First-principles data

[PET-MAD-S 1.6 (machine-learned potential)] ZrWTi2C4 (#119): E_form = -0.8 eV/atom
[vdW-DF2] AlInN2 (R-3m): E_form = -0.4 eV/atom
[r²SCAN] TaRu2Al (P4/mmm): E_form = -0.8 eV/atom
[PBE] NbTaMo2 (Fm-3m): E_form = -0.2 eV/atom
[PBE] MoAl2 (#191): E_form = -0.1 eV/atom
[SevenNet-l3i5 (machine-learned potential)] antiperovskite Sc3AlC (Pm-3m): E_form = -0.6 eV/atom
[PBEsol] KAsS2 (#166): E_form = -0.6 eV/atom
[PBE] NiAg3 (#187) (remark: doubtful: it includes the strain energy of another functional's geometry): E_form = 0.2 eV/atom
[SevenNet-0 (machine-learned potential)] ordered Hf0.75Zr0.25N (#187): E_form = -1.7 eV/atom
[PET-MAD-S 1.6 (machine-learned potential)] TiTaMo2 (#225): E_form = -0.2 eV/atom
[rSCAN] fluorite-type SnO2 (Fm-3m) (remark: doubtful: it includes the strain energy of another functional's geometry): E_form = -1.7 eV/atom; vs measured: SnO2 (P42/mnm): formation enthalpy -138.1 kcal/mol (291 K)
[PET-OMAD-S (machine-learned potential)] wurtzite zinc sulfide, initially wurtzite: E_form = -0.8 eV/atom; vs measured: ZnS (sphalerite, F-43m): formation enthalpy -205.98 kJ/mol (298.15 K)
[PET-MAD-S 1.6 (machine-learned potential)] fluorite-type lanthanum dihydride: E_form = -0.7 eV/atom; vs measured: formation enthalpy -208 kJ/mol, or -0.719 eV/atom (298 K)
[PBE+D3(BJ)] ordered HgTe0.75Se0.25 (#215): E_form = -0.1 eV/atom
[r²SCAN] NbMo3N4 (P-6m2): E_form = -0.7 eV/atom
[PBEsol] B2 HfRu (Pm-3m): E_form = -0.8 eV/atom; vs measured: formation enthalpy -183.6 kJ/mol, or -0.9514 eV/atom (calorimetry)